{"compound": "cubic BP", "system": "(001) biaxial strain, ε = -1.5%", "method": "GW (G₀W₀@PBE)", "calculated lowest direct bandgap [eV]": 4.259, "expt.": "BP (F-43m): smallest direct gap 4.25 eV (film, photo- and electroreflectance)"}
{"compound": "10H-SiC", "space_group": "P3m1", "system": "(0001) biaxial strain, ε = +1.2%", "method": "PBEsol", "average volume per atom [Å^3/atom]": 10.6, "expt.": "unstrained SiC (P3m1): volume 10.34 Å³/atom (diffraction)"}
{"compound": "ZnGeN2", "space_group": "P3m1", "method": "PBE", "formation energy from the elements [eV per atom]": -0.12}
{"compound": "ordered Li3P0.5As0.5", "space_group": "P-6m2", "method": "GW (G₀W₀@PBE)", "calculated Eg [eV]": 1.37}